1. AuO$_{14}$Re$_2$SbZn$_2$ [#163]: r2SCAN+rVV10 mean atomic volume 13.3 Å³/atom
2. K$_2$O$_5$Si$_2$ [#140]: r2SCAN mean atomic volume 19.4 Å³/atom; vs measured: K2O5Si2 (Cc): volume = 15.15 Å³/atom (150 K, diffraction)
3. Ba6Ti3Te2O18 [R-3m]: r2SCAN mean atomic volume 13.6 Å³/atom
4. In2Zr8N9 [P-6m2]: r2SCAN mean atomic volume 13.8 Å³/atom
5. ordered Ba$_{0.5}$Sr$_{0.5}$Ge$_{0.5}$Si$_{1.5}$ [#62]: r2SCAN mean atomic volume 27.8 Å³/atom
6. Ir$_4$Pt$_4$TaW$_3$ [#12]: r2SCAN mean atomic volume 15.1 Å³/atom
7. Bi2MoO6 [P21]: r2SCAN+rVV10 mean atomic volume 14.8 Å³/atom; vs measured: Bi2MoO6 (Pca21): volume = 13.59 Å³/atom (diffraction)
8. Lu$_3$O$_7$Ta [#1]: HSE06 mean atomic volume 12.5 Å³/atom
9. Li$_3$Ni$_2$O$_6$Sb [#70]: r2SCAN+U mean atomic volume 9.3 Å³/atom; vs measured: Li3Ni2O6Sb (C2/m): volume = 9.40 Å³/atom (298 K, diffraction)
10. FeNi$_3$ [#12]: r2SCAN mean atomic volume 10.9 Å³/atom; vs measured: FeNi3 (Pm-3m): volume = 11.14 Å³/atom (diffraction)
11. GeMg$_{18}$S$_6$Se$_{13}$ [#148]: r2SCAN+rVV10 mean atomic volume 19.5 Å³/atom
12. F$_5$RbSi [#164]: r2SCAN+rVV10 mean atomic volume 15.8 Å³/atom
13. Co$_4$NiTe$_4$ [#2]: r2SCAN mean atomic volume 18.9 Å³/atom
14. Li$_2$Mo$_2$O$_8$Zn [#1]: r2SCAN+U mean atomic volume 15.1 Å³/atom
15. CaLaPt4 [F-43m]: r2SCAN mean atomic volume 19.3 Å³/atom
16. Nb2PdSe6 [Cc]: r2SCAN+rVV10 mean atomic volume 22.9 Å³/atom